(11-20) Al5P4As surface [No. 160], thickness t = 5.8 Å | LDA | ionization energy: 5.67 eV
InGa2N3 [No. 156], neutral vacant In site (Va_{In}) (site 1 of 2), 36-atom supercell | B3LYP (remark: doubtful: the moment doesn't fit the electron count, so bands are partly filled on this k-mesh) | calculated widest gap near the Fermi level: 0.417 eV | calculated gap between filled and empty levels: 0.000 eV | net spin moment of the cell: 2 μB | largest spin moment on one atom: 0.572 μB
ScIrSi3 [I4mm], (100) surface, 8.1 Å film | PW91 | calculated band gap: 0.00 eV
SiO2, (001) film, about 9 Å thick, with S for the outermost O | PBEsol | ionization energy: 7.07 eV
Sn3Si [No. 122] | LDA | density of states within about 0.2 eV of the Fermi level: 0.485 states/eV per atom
B20 CoGe [No. 198], Ga replacing Ge (Ga_{Ge}), substituted fraction x = 1/16 | PBEsol | lattice constant a: 4.568 Å | mean distance from the doped site to its 13 nearest neighbours: 2.631 Å | change in volume per atom: -0.024 %
RbAu4In6 [No. 187], neutral Au-on-In antisite (Au_{In}) (11-fold site), 33-atom supercell | optB88-vdW (remark: doubtful) | density of states within about 0.4 eV of the Fermi level: 0.323 states/eV per atom
(100) LaSi surface [No. 63], thickness t = 9.2 Å | SevenNet-l3i5 (machine-learned potential) | surface energy: 0.96 J/m2
Si2CGe [No. 160], Al replacing Si (Al_{Si}) (next to 1 Ge and 3 Si), substituted fraction x = 1/14 | LDA | density of states within about 0.4 eV of the Fermi level: 0.167 states/eV per atom
NaTaO3 [No. 148] | r2SCAN | mean electron effective mass: 2.17 m_e
CdMgZnO3 [No. 1] | PBEsol | mean electron effective mass: 0.19 m_e
beta-InSe, 2D form, 1-layer slab | PBEsol+D3 | electron affinity: 4.19 eV; vs experimental value: InSe (layered, R3m): electron affinity = 4.45 eV (few layers)